Computed values

PBE run on Ni2P (space group P-62m) finished: cell volume per atom = 11.2 Å³/atom [experimental value: volume = 11.17 Å³/atom (diffraction)]
PBEsol run on monoclinic LaYNb2O8 (space group P2), biaxially strained by +1.5% in the (100) plane finished: cell volume per atom = 13.0 Å³/atom
PBE run on 8H-SiC (space group P63mc), +0.5% uniaxial strain along [1-100] finished: cell volume per atom = 10.5 Å³/atom [experimental value: unstrained SiC (8-layer polytype, P63mc): volume = 10.34 Å³/atom (diffraction)]
SevenNet-l3i5 (machine-learned potential) run on Sn2GeSi3N8 (space group Pm), -1% biaxial strain in the (001) plane finished: cell volume per atom = 12.9 Å³/atom
LDA run on h-BN (space group P63/mmc), at 1 GPa finished: cell volume per atom = 8.5 Å³/atom [experimental value: BN (P63/mmc) at ambient pressure: volume = 9.04 Å³/atom (diffraction)]
PBE+D3(BJ) run on trigonal LiScS2 (space group P3m1) finished: cell volume per atom = 20.3 Å³/atom
Vashishta (force field) run on beta-tridymite SiO2 (space group P6_3/mmc), P = 6 GPa finished: cell volume per atom = 15.2 Å³/atom [experimental value: SiO2 (P63/mmc) at ambient pressure: volume = 15.23 Å³/atom (diffraction)]
r2SCAN run on orthorhombic Pb3ZrTi2O9 (space group Cmmm), P = 2 GPa finished: cell volume per atom = 12.8 Å³/atom
PBEsol run on tetragonal In4NSb3 (space group P-4m2) finished: cell volume per atom = 28.7 Å³/atom
rev-vdW-DF2 run on rhombohedral SnSb2Se2Te2 (space group R3m) finished: cell volume per atom = 29.7 Å³/atom
PBE run on Ni5Au3 (space group I4/mmm), -3% biaxial strain in the (110) plane finished: cell volume per atom = 13.3 Å³/atom
r2SCAN run on Nb2W3C2N3 (space group P-6m2), -1% biaxial strain in the (0001) plane finished: cell volume per atom = 10.5 Å³/atom
MACE-MPA-0 (machine-learned potential) run on monoclinic BiSb6 (space group C2/m) finished: cell volume per atom = 31.1 Å³/atom
r2SCAN run on rhombohedral TaNbC2 (space group R-3m) finished: cell volume per atom = 11.2 Å³/atom
r2SCAN run on KBiRu2O6 (space group P4/mmm) finished: cell volume per atom = 12.1 Å³/atom
PBEsol run on tetragonal ScYN2 (space group I4_1/amd) finished: cell volume per atom = 12.8 Å³/atom
MEAM (force field) run on tetragonal Fe3Co2Ni (space group P4/mmm), biaxially strained by -1.5% in the (001) plane finished: cell volume per atom = 11.6 Å³/atom
MACE-MPA-0 (machine-learned potential) run on orthorhombic SrSnHf2O6 (space group Pmm2) finished: cell volume per atom = 14.5 Å³/atom
PET-OMat-S (machine-learned potential) run on orthorhombic In5Sb4Bi (space group Imm2), biaxially strained by +1.5% in the (001) plane finished: cell volume per atom = 37.7 Å³/atom
PBEsol run on cubic InGe (space group F-43m) finished: cell volume per atom = 28.6 Å³/atom
PBEsol run on Sc3CoC4 (space group Immm), +3% biaxial strain in the (001) plane finished: cell volume per atom = 11.3 Å³/atom [experimental value: unstrained Sc3CoC4 (Immm): volume = 11.11 Å³/atom (293 K, diffraction)]
PBE run on cubic HfGe (space group F-43m) finished: cell volume per atom = 28.5 Å³/atom
PET-MAD-S 1.6+D3(BJ) (machine-learned potential) run on monoclinic AlB2N2P (space group Cm) finished: cell volume per atom = 13.1 Å³/atom
PBE+D3(BJ) run on monoclinic InBNSb (space group Cm), P = 1.5 GPa finished: cell volume per atom = 17.4 Å³/atom
LDA run on tetragonal K3TaO8 (space group I-42m) finished: cell volume per atom = 13.8 Å³/atom
r2SCAN run on Pb3Hg3S2Se4 (space group P4mm) finished: cell volume per atom = 25.9 Å³/atom
r2SCAN run on rhombohedral YLu2ScO6 (space group R3) finished: cell volume per atom = 14.3 Å³/atom
r2SCAN run on trigonal MgCd3Cu2O6 (space group P3m1), biaxially strained by -0.8% in the (0001) plane finished: cell volume per atom = 13.5 Å³/atom
PBE run on orthorhombic Sr3Ru2SnO9 (space group Cmmm), biaxially strained by +1.5% in the (001) plane finished: cell volume per atom = 13.3 Å³/atom
LAK run on rock-salt ScS (space group Fm-3m) finished: cell volume per atom = 18.3 Å³/atom [experimental value: volume = 17.23 Å³/atom (diffraction)]
PET-MAD-S 1.6+D3(BJ) (machine-learned potential) run on ferroelectric LiNbO3 (space group R3c), uniaxial strain ∥ [11-20]: -1% finished: cell volume per atom = 10.3 Å³/atom [experimental value: unstrained LiNbO3 (R3c): volume = 10.62 Å³/atom (300 K, diffraction)]
PBE run on rhombohedral PbSnSSe (space group R3m), P = 1 GPa finished: cell volume per atom = 26.8 Å³/atom